First-principles data

tetragonal ZrSnSi2O8 (space group I-4m2); DFT (PBE); lattice constant a: 6.640 Å; length of lattice vector c: 6.064 Å; density: 4.895 g/cm³; mean NN distance: 1.727 Å; average bond length from Zr to its 8 closest atoms: 2.207 Å
Sn2Ge2TeSe3, two-dimensional crystal; DFT (PBEsol); calculated energy gap: 0.68 eV
rhombohedral BiSbSe3 (space group R3m); PBE+D3(BJ); compression modulus: 40 GPa
trigonal HgSbAsO6 (space group P312); DFT (PBE); m_e*: 0.17 m₀
rock-salt ZnO (space group Fm-3m); DFT (PBEsol); volume: 9.7 A^3/atom [observed: ZnO (P63mc): volume 11.90 Å³/atom (298 K, diffraction)]
trigonal GaAl5PAs5 (space group P3m1), neutral P antisite on the Al site (site 2 of 5), 36-site supercell; DFT (PBE); average outward displacement of the defect's nearest neighbors: 0.043 Å; maximum atomic displacement in the host lattice: 0.320 Å
HfTiO4 (space group I-4m2), Pd substituting for Ti, 1 in 5; DFT (PBE) (remark: doubtful: it includes the strain energy of another functional's geometry); ΔE_sub: 9.05 eV
monoclinic TiMoGe2Si2 (space group C2); r2SCAN meta-GGA; calculated energy gap: 0.00 eV
TaRuCoAl (space group P4mm), (110) surface, 6.6 Å film; revPBE; work function φ: 4.57 eV
In4Sb3As (space group P-43m), Sn substituting for In, 1 in 16; r2SCAN meta-GGA (remark: doubtful); ΔE_sub: 0.73 eV
β-TaNO (space group P2_1/c); TPSS (remark: doubtful: it includes the strain energy of another functional's geometry); formation energy from the elements: -1.92 eV atom⁻¹
trigonal ordered Mg0.5Zn0.5O (space group P3m1), neutral Mg vacancy, 36-site supercell; DFT (PBEsol); total spin moment per cell: 1.999 Bohr magnetons; largest local magnetic moment (spin contribution): 0.250 Bohr magnetons
alpha-SnS (space group Pnma), sheet, 1 layer; r2SCAN meta-GGA (remark: doubtful); calculated smallest direct gap: 1.907 eV [observed: bulk SnS (orthorhombic, Pnma): smallest direct gap 1.3 eV (bulk)]
tetragonal LaYRh6B2 (space group P4/mmm), Ir replacing Rh (site 3 of 3), with 16.7% iridium; LDA (VWN) (remark: doubtful); average DOS within approximately ±0.4 eV of the Fermi level: 0.545 states/eV per atom
hexagonal In2Bi (space group P6_3/mmc), neutral Bi vacancy, 36-site supercell; DFT-LDA; average DOS within approximately ±0.4 eV of the Fermi level: 0.481 states/eV per atom
orthorhombic TiNiSi2 (space group Pmn2_1), (100) facet, d_slab = 5.7 Å; DFT (PBEsol); mean NN distance: 2.393 Å; z_max − z_min of the slab's atomic positions: 4.069 Å; shortest interatomic distance: 2.288 Å